First-principles data

[LDA (VWN)] TbTe [Fm-3m], +2% biaxial strain in the (110) plane: density of states within about 0.2 eV of the Fermi energy = 7.679 states/eV per atom, average band velocity magnitude at EF = 0.448 10⁵ m/s, spin polarization ratio near the Fermi energy = -94.53 %, largest single-site spin moment (m_max) = 5.590 Bohr magnetons
[MACE-MPA-0 (machine-learned potential)] Ir2AgCuAl6 [P3m1, trigonal]: formation energy = -0.5 eV per atom
[HSE] KBaAs [F-43m, cubic]: volume = 40 Å3/atom
[r²SCAN] Mn5FeC2 [Pmn2_1, orthorhombic], at 4 GPa: density of states within about 0.4 eV of the Fermi energy = 1.101 states/eV per atom
[GGA-PBEsol] Zn6GaAl [Amm2]: formation energy = 0.0 eV per atom
[r²SCAN] HfTiFe3As2 [R3m, rhombohedral]: computed energy gap = 0.8 eV
[HSE] K2Na2PoSe [P4/nmm]: computed Eg^dir = 2.047 eV, hole effective mass (harmonic mean over directions) = 0.678 m0
[HISS] A15 Nb3Al [Pm-3n, cubic]: volume = 17 Å3/atom
[PBEsol+DMFT] CuNi5Zn2 [I4/mmm, tetragonal], keeping the CuNi5Al2 lattice: maximum long-time d-shell magnetic moment in the paramagnetic phase = 0.269 Bohr magnetons, largest instantaneous d-shell moment m_inst = 0.998 Bohr magnetons, mass enhancement m*/m = 1.866
[r²SCAN] KNaZn3O4 [Cm, monoclinic]: formation energy = -1.6 eV per atom
[GGA-PBEsol] Heusler Ni2VAl: volume = 12 Å3/atom
[HSE] In7Te [Fm-3m, cubic]: computed energy gap = 0.0 eV
[r2SCAN+D3(BJ)] MgSe [R-3m, rhombohedral]: volume = 29 Å3/atom
[GGA-PBEsol] TaCo [Cmcm]: K0 = 249 GPa
[r²SCAN] CoPd2Ni2 [I4mm, tetragonal]: density of states within about 0.2 eV of the Fermi energy = 1.153 states/eV per atom, spin polarization ratio near the Fermi energy = -74.02 %, largest single-site spin moment (m_max) = 2.075 Bohr magnetons
[HSE] TaIr [Pm-3m, cubic] (remark: doubtful: it includes the strain energy of another functional's geometry): formation energy = -0.3 eV per atom
[rSCAN] L21 TiCo2Sn: magnetic moment = 0.5 μ_B/atom; vs measured: saturation moment per atom = 0.5 μB (L2_1 Heusler)
[SevenNet-0 (machine-learned potential)] Zr6GeP2 [P-62m, hexagonal]: lowest zone-center optical phonon frequency (negative if imaginary) = 82.46 cm⁻¹
[GGA-PBEsol] La4PdO7 [C2/m], +0.5% uniaxial strain along [001]: E(ε) − E(0) = 0.124 meV atom⁻¹, longitudinal stress in uniaxial tension (+) or compression (−) = 0.594 GPa
[r²SCAN] Cs2CdF4 [I4/mmm, tetragonal], keeping the Cs2MnF4 lattice: stiffness matrix element C44 = 6.13 GPa, VRH Poisson's ratio = 0.376, longitudinal sound velocity vl (polycrystalline) = 3.820 km s⁻¹, shear sound speed (polycrystalline) = 1.705 km s⁻¹, Debye characteristic temperature from elastic data = 212.2 K
[HSE] BaSr3O8 [Fmmm, orthorhombic], -2% uniaxial deformation along [001]: computed Eg^dir = 4.206 eV, E(ε) − E(0) = 3.866 meV atom⁻¹, longitudinal stress in uniaxial tension (+) or compression (−) = -3.888 GPa
[HSE06+D3(BJ)] C24H12B2N4S4 [P-1], at 1 GPa: lowest zone-center optical phonon frequency (negative if imaginary) = 40.16 cm⁻¹
[r²SCAN] RuAgF6 [R-3, rhombohedral], -1.2% uniaxial deformation along [0001]: magnetic moment = 0.4 μ_B/atom
[GGA-PBEsol] TaRh4Al5 [P4/mmm, tetragonal]: computed energy gap = 0.0 eV
[GGA-PBEsol] Ca3HfTiO7 [I4mm, tetragonal], at 8 GPa: electron band mass = 0.61 m0
[HSE] Nb3BC3 [Imm2, orthorhombic]: volume = 10 Å3/atom
[HSE] Ba2ReNiO6 [Fm-3m], on the lattice of Ba2UNiO6: magnetic moment = 0.3 μ_B/atom; vs measured: unstrained Ba2ReNiO6 (Fm-3m): saturation moment per atom = 0.1 μB
[GGA-PBEsol] In4SnS4 [Pa-3]: formation energy = -0.5 eV per atom
[HSE] Ti4NbW3Cu4 [P-1], at 10 GPa: density of states within about 0.4 eV of the Fermi energy = 0.484 states/eV per atom
[PBEsol+DMFT] Ni8Mg [I4/mmm, tetragonal], keeping the Ni8Al lattice: maximum long-time d-shell magnetic moment in the paramagnetic phase = 0.259 Bohr magnetons, largest instantaneous d-shell moment m_inst = 1.014 Bohr magnetons, mass enhancement m*/m = 2.109
[DFT-LDA] Sc2BiSe [R3m, rhombohedral]: density of states within about 0.2 eV of the Fermi energy = 0.671 states/eV per atom, average band velocity magnitude at EF = 3.020 10⁵ m/s
[HSE12s] TiNiAgAl [F-43m, cubic]: lowest zone-center optical phonon frequency (negative if imaginary) = 157.3 cm⁻¹